## Sr3PbO4 (space group No. 221), (110) surface plane
r2SCAN meta-GGA results
surface energy: 0.74 J/m²

## Cs2ZnGeTe4 (space group No. 15)
r²SCAN+rVV10 results
formation energy: -0.75 eV per atom

## ReB2-type RuB2
optB86b-vdW results
volume: 8.9 Å³ per atom
lab value: RuB2 (Pmmn): volume 8.97 Å³/atom (diffraction)

## MnNiAs (space group No. 216), (111) surface plane
r2SCAN meta-GGA results
surface energy: 1.44 J/m²

## CsYNi4Hf4Te10 (space group Cm), temperature: 300
HSE06 hybrid DFT results
lattice thermal conductivity in its best direction at 300 K by the Boltzmann equation in HSE06: 1.66 W/(m K)
mean lattice thermal conductivity with one isotope of each element at 300 K by the Boltzmann equation in HSE06: 1.01 W/(m K)
share of the heat-carrying phonons' scattering that is by four-phonon collisions at 300 K by the Boltzmann equation in HSE06: 10.7 %
free path beyond which half of the heat is carried at 300 K by the Boltzmann equation in HSE06: 29.0 nm
lattice thermal conductivity along a at 300 K by the Boltzmann equation in HSE06: 1.66 W/(m K)
lattice thermal conductivity along b at 300 K by the Boltzmann equation in HSE06: 1.26 W/(m K)

## BaBAsO5 (space group No. 152)
r2SCAN meta-GGA results
density: 4.56 g/cm³
energy above competing phases: -17 meV/atom
cohesive energy: 5.52 eV/atom

## TiTaC2 (space group No. 141)
r2SCAN meta-GGA results
spin polarisation of the current, negative for the minority spin: 0.00 %
lowest plasma frequency of any direction: 5.37 eV
highest plasma frequency of any direction: 6.29 eV
resistivity times mean free path: 10.2 10⁻¹⁶ Ω m²
resistivity times mean free path, along the best axis: 9.6 10⁻¹⁶ Ω m²
resistivity times mean free path, along the worst axis: 11.8 10⁻¹⁶ Ω m²

## Li2PtGe (space group No. 216)
r2SCAN meta-GGA results
bulk modulus: 99 GPa

## Ge3P5 (space group No. 8)
HSE06 hybrid DFT results
volume: 25.8 Å³ per atom

## CuBeAlO3 (space group No. 156), temperature: 300, grain: 20
r2SCAN meta-GGA results
lattice thermal conductivity in its best direction at 300 K by the Boltzmann equation in r2SCAN: 75.05 W/(m K)
mean lattice thermal conductivity with one isotope of each element at 300 K by the Boltzmann equation in r2SCAN: 69.71 W/(m K)
share of the heat-carrying phonons' scattering that is by four-phonon collisions at 300 K by the Boltzmann equation in r2SCAN: 6.4 %
free path beyond which half of the heat is carried at 300 K by the Boltzmann equation in r2SCAN: 63.2 nm
lattice thermal conductivity along a at 300 K by the Boltzmann equation in r2SCAN: 75.05 W/(m K)
lattice thermal conductivity along b at 300 K by the Boltzmann equation in r2SCAN: 75.05 W/(m K)

## ZnInSbTe (space group Cc)
G0W0 with spin-orbit coupling results
computed band gap: 0.94 eV

## CaLaAs2 (space group P4/mmm)
r²SCAN+rVV10 results
net magnetic moment: 0.00 μB per atom

## BeSiP2 (space group No. 115)
r2SCAN meta-GGA results
density: 2.47 g/cm³
energy above competing phases: 8 meV/atom
cohesive energy: 4.25 eV/atom

## NiTe2O5 (space group C2/c)
r²SCAN+U results
computed least direct gap: 2.81 eV

## half-Heusler MgCuSb
r2SCAN meta-GGA results
resistivity at 300 K of a square wire 8 nm wide in r2SCAN: 80.0 μΩ cm

## Sn4AsSe3 (space group No. 166)
r²SCAN+rVV10 results
net magnetic moment: 0.00 μB per atom

## LiAl2F7 (space group No. 15)
r2SCAN meta-GGA results
computed least direct gap: 8.63 eV

## Rh7Ag2In8 (space group No. 139)
r2SCAN meta-GGA results
volume: 16.9 Å³ per atom

## Na2Sb5O12 (space group No. 146)
r2SCAN meta-GGA results
shear modulus: 34 GPa
Young's modulus: 90 GPa

## Mg2ZnS3 (space group Cc)
r2SCAN meta-GGA results
formation energy: -1.42 eV per atom

## CdZnSb2 (space group No. 29)
r2SCAN meta-GGA results
density: 6.53 g/cm³
cohesive energy: 1.99 eV/atom

## Al2Si2O7 (space group No. 15), temperature: 300, mass of: Al, mass: 45.0
Boltzmann equation in r²SCAN, with Al's mass set to 45 results
share of the lattice thermal conductivity that is tunnelling between modes at 300 K by the Boltzmann equation in r2SCAN, with one element's mass changed: 2.27 %
share of the heat-carrying phonons' scattering that is by four-phonon collisions at 300 K by the Boltzmann equation in r2SCAN, with one element's mass changed: 8.0 %
free path beyond which half of the heat is carried at 300 K by the Boltzmann equation in r2SCAN, with one element's mass changed: 136.8 nm
lattice thermal conductivity along a at 300 K by the Boltzmann equation in r2SCAN, with one element's mass changed: 18.82 W/(m K)
lattice thermal conductivity along b at 300 K by the Boltzmann equation in r2SCAN, with one element's mass changed: 19.14 W/(m K)
lattice thermal conductivity along c at 300 K by the Boltzmann equation in r2SCAN, with one element's mass changed: 20.55 W/(m K)

## Mg5Ge2N6 (space group No. 51)
HSE06 hybrid DFT results
formation energy: -0.58 eV per atom

## BaFe2As2 (space group I4/mmm)
r2SCAN meta-GGA results
net magnetic moment: 0.00 μB per atom

## ThHfO4 (space group P21/c)
HSE06 hybrid DFT results
computed band gap: 6.19 eV

## SrBe3O4 (space group P-62c)
r2SCAN meta-GGA results
remark: without LO-TO splitting
highest zone-center phonon frequency: 1004 cm⁻¹

## ScZr2Ir2AgSnSb2 (space group Imm2)
HSEsol results
net magnetic moment: 0.00 μB per atom

## InMo3Te3 (space group No. 176)
r²SCAN+rVV10 results
density: 7.35 g/cm³
energy above competing phases: -9 meV/atom
cohesive energy: 4.30 eV/atom

## Hf2(BO4)(PO4) (space group No. 119)
r2SCAN meta-GGA results
net magnetic moment: 0.00 μB per atom

## CsGaP2 (space group No. 4), temperature: 900, bands: hse06, carriers: electrons, doping: 19
perturbation theory (r²SCAN) results
electronic permittivity, as AMSET was given it: 6.6

## Ag2CuO4 (space group No. 4)
r²SCAN+U results
computed least direct gap: 0.70 eV

## Be2(NH3)B4N4F4 (space group P3)
r²SCAN+rVV10 results
volume: 10.0 Å³ per atom